Calculated properties

Compound  Space group  Functional  Result  lab value
GeN₂OSi  P1, No. 1  DFT (r2SCAN)  highest zone-centre vibration of the computed cell 963.3 cm⁻¹; energy of mixing from Ge2N2O and Si2N2O in the Cc structure -0.167 meV/atom  -
Ba2SeSI2  C2  PET-OMat-S (machine-learned potential)  highest zone-centre vibration of the computed cell 372.7 cm⁻¹; energy of mixing from BaSI and BaSeI in the C2/m structure 9.553 meV/atom  -
BrCl₃CsI₂RbSn  C2, No. 5  hybrid DFT (HSE06)  highest zone-centre vibration of the computed cell 280.9 cm⁻¹  -
BaI₂O₄  Ccce, No. 68  SevenNet-l3i5 (machine-learned potential)  highest zone-centre vibration of the computed cell 697.4 cm⁻¹  -
B2 AlRu  -  DFT (r2SCAN)  highest zone-centre vibration of the computed cell 361.5 cm⁻¹; Poisson's ratio (Hill average) 0.275; longitudinal speed of sound in a polycrystal 6.896 km/s; transverse speed of sound in a polycrystal 3.844 km/s; elastic Debye temperature 538.3 K  Poisson's ratio = 0.28 (polycrystal, experimental column of Table 8)
CaSn4S5  Immm  DFT-PBEsol  highest zone-centre vibration of the computed cell 235.8 cm⁻¹  -
CsI₃K₂  P3̄m1, No. 164  DFT (r2SCAN)  highest zone-centre vibration of the computed cell 124.2 cm⁻¹  -
AuFrS  Cmcm, No. 63  DFT-PBEsol  highest zone-centre vibration of the computed cell 338.5 cm⁻¹  -
F₆GeMn  P1̄, No. 2  HISS  highest zone-centre vibration of the computed cell 688.6 cm⁻¹; largest spin moment on one atom 4.506 μB  -
MoPtTi₄  P4/mmm, No. 123  EAM (force field)  highest zone-centre vibration of the computed cell 289.3 cm⁻¹  -
Rb4AuBr3  Cmmm  r2SCAN+D4  highest zone-centre vibration of the computed cell 93.74 cm⁻¹  -
F₃InPd  Pm3̄m, No. 221  DFT (r2SCAN)  highest zone-centre vibration of the computed cell 451.0 cm⁻¹  -
Al2ZrO5  Cmcm  DFT-PBEsol  highest zone-centre vibration of the computed cell 837.4 cm⁻¹  -
O₂PbSr  Pmmn, No. 59  DFT-PBEsol  highest zone-centre vibration of the computed cell 602.2 cm⁻¹  -
Nb₂PtW  Immm, No. 71  PET-OMat-S (machine-learned potential)  highest zone-centre vibration of the computed cell 210.2 cm⁻¹  -
Cd2Si2PSbAs2  C2  DFT (LDA)  highest zone-centre vibration of the computed cell 452.4 cm⁻¹  -